Crystal & Space group & System & Theory & Remark & Result & expt. \\
\hline
ordered In0.5Ga0.5Se & - & isolated sheet, in-plane strain εxx = εyy = +2% & PBE+D3 & doubtful & ionization potential (IP) 5.9 eV & - \\
rock-salt ScAs & Fm-3m & neutral As interstitial, 32-atom cell, As-rich & PBEsol & - & energy of formation 4.0 eV & - \\
YbMg2Sb2(0001) surface & P-3m1 & film thickness 7.4 Å & PBEsol & - & surface energy 0.6 J/m2 & - \\
shandite-type Rh3Pb2S2 & - & nitrogen-for-sulfur substitution, 1 out of 8 & PBEsol & - & substitutional energy 2.2 eV & - \\
MgAl2 & Cmmm & neutral aluminum vacancy (site 3 of 3), supercell size: 36 atoms & PBE & - & average DOS within approximately ±0.4 eV of the Fermi level 0.426 states/eV per atom & - \\
ordered Ge0.25Si0.75(001) surface & C2/m & 20.0 Å thick hydrogen-passivated film & HSE06@PBE & - & computed energy band gap 1.4 eV & - \\
rhombohedral perovskite KNbO3 & - & cadmium-for-potassium substitution, 1 out of 7 & PBEsol & - & substitutional energy 3.3 eV & - \\
6R-TaSe2 & R3m & isolated sheet, 2 monolayers & PBE+D3(BJ) & doubtful & E_vac − EF 5.4 eV & TaSe2 (P63/mmc): work function 5.5 eV (film, 4 layers, in-situ ultraviolet photoemission) \\
ordered Sc0.75In0.25N & Cmmm & neutral nitrogen vacancy (next to 2 In and 4 Sc), 32-atom supercell, referenced to the pure elements & MACE-MPA-0 (machine-learned potential) & - & energy of formation 2.5 eV & - \\
chalcopyrite AgGaS2 & I-42d & (110) surface, 5.9 Å film & PET-OMat-S+D3(BJ) (machine-learned potential) & - & surface energy 0.6 J/m2 & - \\
YRu2P2(100) surface & I4/mmm & film thickness 8.0 Å & r2SCAN+SOC & - & E_vac − EF 4.2 eV & - \\
Ni2InSb & Pmn21 & - & PET-OMat-S (machine-learned potential) & - & ΔEf -0.1 eV atom⁻¹ & - \\
δ-WN & P-6m2 & - & PBEsol & - & average DOS within approximately ±0.4 eV of the Fermi level 0.508 states/eV per atom & - \\
ordered Hg0.25Cd0.5Zn0.25O(11-20) surface & P3m1 & film thickness 3.5 Å & vdW-DF2 & doubtful: it includes the strain energy of another functional's geometry & surface energy 0.7 J/m2 & - \\
face-centered cubic Pd(001) surface & - & film thickness 17.4 Å & PW91 & - & average DOS within approximately ±0.2 eV of the Fermi level 2.132 states/eV per atom & - \\
BiInI2Br4 & P1 & isolated sheet, 2 monolayers & PBE0@PBE & - & computed smallest direct gap 3.818 eV & - \\
Mg6SiGe2(100) surface & Immm & film thickness 4.5 Å & SevenNet-0+D3(BJ) (machine-learned potential) & - & surface energy 1.0 J/m2 & - \\
Ge9Si11P & Cm & close pair & PBEsol & - & a 6.722 angstrom; b 11.64 angstrom; lattice parameter c 22.76 angstrom; d_min(P–P) 2.912 angstrom & - \\
fluorite CaF2(111) surface & - & film thickness 9.4 Å & PBEsol & - & surface energy 0.4 J/m2 & surface energy 0.45 J/m² ((111) face, 298 K) \\
VSi2 & - & (0001)-oriented slab, thickness ≈ 11 Å, Ti substituted for the outermost V & PBE & doubtful & E_vac − EF 3.6 eV & - \\
Ti3V2Si3 & P63/mcm & - & MS2 & - & average DOS within approximately ±0.4 eV of the Fermi level 0.627 states/eV per atom & - \\
ordered Al0.75In0.25P0.5Sb0.5 & Cm & - & PBE & - & volume per atom 27 Å³ per atom & - \\
Ni2PAs & C2/m & (010) surface, 3.5 Å film & PET-OMat-S (machine-learned potential) & - & surface energy 0.6 J/m2 & - \\
2H-CuGaO2(10-10) surface & - & film thickness 10.2 Å & PBEsol & doubtful: it includes the strain energy of another functional's geometry & surface energy 1.0 J/m2 & - \\